DFT results

[r²SCAN] cubic intermetallic TaRu3 [Pm-3m]: net magnetization = 0.00 Bohr magnetons per atom
[r²SCAN] hexagonal rubidium scandium sulfide RbScS2 [P63/mmc]: volume = 24.3 Å³/atom; vs experimental value: RbScS2 (R-3m): volume 23.98 Å³/atom (293 K, diffraction)